DFT results

* Al2Co3Zr (P4/mmm): rVV10 computed band gap 0.00 eV
* RhIr3 (Pm-3m): r²SCAN density of states within about 0.2 eV of the Fermi level 0.982 states/eV per atom, mean Fermi velocity 6.282 10⁵ m/s
* Hg3ZnS3Te (Pmn2_1): r²SCAN lowest optical phonon at the zone centre (negative if imaginary) 17.32 cm⁻¹
* AlBaSiN3 (P2_1): HSE06 formation energy -1.25 eV/atom
* In2AlGaB2N6 (P1), at 4.5 GPa: GGA-PBEsol static dielectric constant 11.9
* 3C-silicon carbide, +1.5% biaxial strain parallel to (110): PET-MAD-S 1.6 (machine-learned potential) volume 10.6 Å³/atom [expt.: unstrained SiC (F-43m): volume = 10.35 Å³/atom (diffraction)]
* HfWSi (Pnma): HSE06 density of states within about 0.4 eV of the Fermi level 0.315 states/eV per atom
* PtZnAs (F-43m): HSE03+SOC lowest optical phonon at the zone centre (negative if imaginary) 129.6 cm⁻¹